When zinc-blende AlAs (F-43m) is calculated with r2SCAN, the calculated minimum direct band gap is 2.617 eV. Measurements on it find a smallest direct gap of 3.1 eV (300 K, at Gamma).
We ran PBE on diantimony trisulfide (R-3m) and found that its calculated minimum direct band gap is 0.208 eV. Experimentally, Sb2S3 (Pnma) has a smallest direct gap of 1.72 eV (single crystal, direct, optical absorption).
When an isolated sheet of WSeTe (Pnma) (2L) is calculated with HSE06@PBE, the calculated minimum direct band gap is 1.552 eV.
When the (11-20) surface of InGaN2 (R3m) (6.8 Å film) is calculated with HSE06@PBE, the calculated minimum direct band gap is 1.769 eV. In the lab, In0.5Ga0.5N (alloy, wurtzite, P63mc) shows a band gap of 1.75 eV (film, 295 K, optical absorption).